rigid-ion Morse (force field) predicts that the barium strontium titanium oxide Ba₂SrTi₃O₉ (space group #8) (remark: doubtful) has a G_VRH of 89.23 GPa, a VRH Young's modulus of 226.7 GPa, a Poisson's ratio (Voigt–Reuss–Hill average) of 0.270, a speed of sound (longitudinal, polycrystalline) of 7.038 km s⁻¹, a vt (polycrystal) of 3.949 km s⁻¹ and a θD^el of 562.7 K.
GGA-PBEsol gives HfTaSi (space group Pnma) (on the lattice of HfMoSi) a N(E) within ~0.4 eV of EF of 0.493 states/eV per atom.
GGA-PBEsol predicts that Ti2TaMo3 (space group Cmmm) (-1% biaxial strain in the (001) plane) has a N(E) within ~0.2 eV of EF of 1.123 states/eV per atom, a strain energy Es of 3.129 meV per atom and an average in-plane stress (σxx + σyy)/2 (tensile > 0) of -2.911 GPa.
r²SCAN predicts that the scandium tantalum niobium oxide Sc₂TaNbO₈ (space group #5) has a volume per atom of 11.0 Å3/atom.
MACE-MPA-0 (machine-learned potential) predicts that the magnesium zinc oxide Mg₃Zn₅O₈ (space group #156) (P3m1 site ordering, fraction of unlike pairs = 12%) has a volume per atom of 12.3 Å3/atom.
PET-OMat-S (machine-learned potential) gives the osmium iridium sulfide OsIrS₄ (space group #10) (remark: doubtful: it includes the strain energy of another functional's geometry) a formation energy of -0.13 eV atom⁻¹.
SevenNet-l3i5 (machine-learned potential) gives ScLaLuAlO6 (space group R3) a formation energy of -3.39 eV atom⁻¹.
MACE-MPA-0 (machine-learned potential) gives the yttrium thallium gallium oxide Y₂TlGaO₆ (space group #146) a volume per atom of 13.6 Å3/atom.
GGA-PBEsol predicts that the potassium sodium chromium chloride K₃NaCrCl₆ (space group #166) has a N(E) within ~0.4 eV of EF of 0.236 states/eV per atom, a spin polarization near the Fermi level of 100 % and a highest spin moment of any atom of 3.588 Bohr magnetons.
mBJ gives sillimanite (Al₂SiO₅) (space group #62) ((100) plane strained biaxially by +1.6%) a computed electronic band gap of 7.08 eV. Experiment gives unstrained Al2SiO5 (Pnma) a band gap of 9.1 eV (single crystal, XPS valence edge plus core-level electron energy loss onset).
PET-OMat-S (machine-learned potential) gives Ni₄AgCuSn₂ intermetallic (space group #6) a formation energy of -0.04 eV atom⁻¹.
GGA-PBEsol predicts that InGaAl2Se6 (space group P-3m1) has a formation energy of -0.53 eV atom⁻¹.